Q: What does SevenNet-0 (machine-learned potential) give for orthorhombic As4 Ga1 In3 (Pmm2) ((001)-plane biaxial strain: +2%, cell clamped out of plane)?
A: The strain energy is 6.664 meV/atom and the average in-plane normal stress (+ tensile, − compressive) is 1.813 GPa.

Task: estimate the DFT (PBEsol) result for cubic perovskite LaAlO3 (+1.5% strain applied along the [110] axis).
Answer: average volume per atom 10.8 Å^3/atom
When unstrained LaAlO3 (Pm-3m) is measured, the volume is 11.11 Å³/atom (diffraction).

Q: What does PET-OMat-S (machine-learned potential) give for rhombohedral Fe1 Ga1 O6 Sb2 (R3) (-3% (0001) biaxial strain)?
A: The strain energy is 18.86 meV/atom and the average in-plane normal stress (+ tensile, − compressive) is -8.041 GPa.

Q: What does DFT (r2SCAN) give for monoclinic Ge1 Ni8 Si7 (Cm) (-1.6% (001) biaxial strain) (remark: doubtful)?
A: The strain energy is 5.558 meV/atom.

Q: What does MEAM (force field) give for MnFe2Co (P3m1)?
A: The average volume per atom is 11.7 Å^3/atom.

Q: What does r2SCAN+rVV10 give for trigonal Hf2 Se3 Te3 Zr1 (P3m1) (+0.5% (0001) biaxial strain)?
A: The average DOS within approximately ±0.2 eV of the Fermi level is 0.143 states/eV per atom.

Q: What does DFT-LDA give for trigonal S3 Se1 Ti1 V1 (P3m1) (remark: doubtful)?
A: The average volume per atom is 17.4 Å^3/atom.

Task: estimate the RPBE result for Li4SnS3O (Cmc21).
Answer: effective mass of electrons 0.55 m_0

Q: What does rVV10 give for cubic Pt (Fm-3m)?
A: The elastic stiffness constant C44 is 57.02 GPa, the νH is 0.400, the longitudinal sound velocity vl (polycrystalline) is 3.820 km/s, the vt (polycrystal) is 1.558 km/s and the ΘD (elastic) is 207.2 K.
In the lab, Pt (Fm-3m) shows a C44 of 76.5 GPa (fcc), a Poisson's ratio of 0.377, a longitudinal speed of sound of 3.96 km/s (polycrystal, 293 K), a transverse speed of sound of 1730 m/s (293 K) and a Debye temperature of 234 K (0 K).

Task: estimate the r2SCAN+D4 result for orthorhombic Cd2 Se4 Te1 Zn3 (Imm2) (+3% (001) biaxial strain).
Answer: effective mass of electrons 0.11 m_0

Q: What does HSEsol give for orthorhombic Fe1 Li1 O4 P1 (Fdd2) (AFM, alternating (001) planes)?
A: The theoretical VBM–CBM gap is 3.65 eV.

Q: What does SevenNet-0 (machine-learned potential) give for trigonal As1 Bi1 Ga2 (P3m1) (-1% strain applied along the [1-100] axis)?
A: The strain energy is 0.313 meV/atom and the σ_uniaxial (tensile > 0) is -0.357 GPa.

Q: What does HSE06@PBE give for MgZnPI (P3m1) (at 2 GPa)?
A: The theoretical minimum direct energy gap is 1.831 eV.

Task: estimate the DFT (PBE) result for CeMg (Pm-3m) (+2.4% uniaxial strain along [001], other dimensions held).
Answer: average Fermi velocity 0.917 10⁵ m/s, strain energy 3.162 meV/atom and σ_uniaxial (tensile > 0) 1.001 GPa

Task: estimate the DFT (PBE) result for trigonal Hg3 S2 Te1 (P3m1).
Answer: formation energy -0.12 eV per atom

Q: What does DFT (r2SCAN) give for rhombohedral Pb2 S1 Se1 (R3m) (remark: doubtful: it includes the strain energy of another functional's geometry)?
A: The formation energy is -0.48 eV per atom.